DFT results

Formula; Space group; System; Theory; Result; experimental value
ZnAg₁₆Ca₇Se₁₆; C2, #5; -; r2SCANh; "mass per unit volume 6.02 g/cm^3; energy above the lowest-energy combination of other phases 33 meV atom⁻¹"; -
cubic perovskite SrNbO3; Pm-3m; neutral O vacancy, O-rich; r²SCAN; E_f 6.42 eV; -
Cu₂BaO₂; I4₁/amd, #141; gap: HSE06, wavelength: 589, thickness: 500; r2SCAN with independent particles and HSE06's gap, at 589 nm; "sub-direct-gap refractive index n(589 nm) 2.37; double refraction at 589 nm (if that is longer than the direct-gap wavelength) 0.048"; -
Y2Zn16In; R3m; -; r²SCAN; net magnetic moment μ 0.00 Bohr magnetons per atom; -
bismuth antimonate; Pnna, #52; -; HSE06; volume per atom 13.4 Å³ per atom; BiSbO4 (C2/c): volume 12.86 Å³/atom (293 K, diffraction)
Ni₇CoSi₈; P1̄, #2; dilute P impurity; GGA-PBEsol; "enthalpy of solution of P substituting for Si -0.47 eV; solution energy of P on the Si site at saturation 0.06 eV; volume change per P atom substituting for Si -0.6 Å³"; -
RhNbSi; Pnma, #62; -; r2SCAN+rVV10; volume per atom 14.5 Å³ per atom; volume 14.48 Å³/atom (diffraction)
Cs3ErTe3; C2/m; -; r²SCAN; "mass per unit volume 4.20 g/cm^3; energy above the lowest-energy combination of other phases 16 meV atom⁻¹"; -
AgCaSb(013); Pnma, #62; -; r²SCAN; E_surf 0.70 J/m²; -
TiFeBiSrO₆; R3, #146; -; r2SCAN+U+rVV10; net magnetic moment μ 0.00 Bohr magnetons per atom; -
spinel Rh₂CuS₄; -; -; r²SCAN; B0 120 GPa; -
D023 Pd₃Mn; I4/mmm, #139; -; r²SCAN; enthalpy of formation -0.37 eV per atom; -
Sn₈Al₁₅CoO₃₂; P1, #1; -; r²SCAN; enthalpy of formation -2.58 eV per atom; -
Pt₃TmSi₂; C2/m, #12; -; r²SCAN; B0 183 GPa; -
V6O13; C2/m; -; r²SCAN; B0 184 GPa; -
GaHgSbTe; R3m, #160; -; r2SCAN+rVV10; "mass per unit volume 6.88 g/cm^3; energy above the lowest-energy combination of other phases 29 meV atom⁻¹; energy of cohesion 2.45 eV per atom"; -
PdGe₆₄; R3̄m, #166; oxygen interstitial defect (Oᵢ); the study of a defect (r2SCAN, against HSE06's band edges); "formation energy of the defect with the Fermi level at mid-gap, under growth conditions that favour it 0.97 eV; midgap interstitial formation energy E_form relative to the elemental phase -1.76 eV"; -
AZTS(211); I4̄, #82; -; r²SCAN; E_surf 0.52 J/m²; -
ZrScSb; I4/mmm, #139; -; r²SCAN; net magnetic moment μ 0.00 Bohr magnetons per atom; -
MoNb₂Hf; Fm3̄m, #225; -; r²SCAN; "G 35 GPa; modulus of elasticity 98 GPa"; -
Bi2SiTe4; R-3m; -; rev-vdW-DF2; net magnetic moment μ 0.00 Bohr magnetons per atom; -
Ta₃Zr₂Ge₄(120); Pnma, #62; -; r²SCAN; E_surf 1.98 J/m²; -
GdAl4; Imma; -; r²SCAN; "net transport spin polarization along the majority-spin direction 0.00 %; lowest plasma frequency ωp along any direction 2.43 eV; max. eigenvalue of the ωp tensor 4.45 eV; resistivity–MFP product 29.4 10⁻¹⁶ Ω m²; product of bulk resistivity and mean free path along the most favourable axis 17.8 10⁻¹⁶ Ω m²; (ρλ)_max (worst axis) 47.1 10⁻¹⁶ Ω m²"; -
Ti15MoS32; R-3m; no spin; r2SCANh; volume per atom 19.5 Å³ per atom; -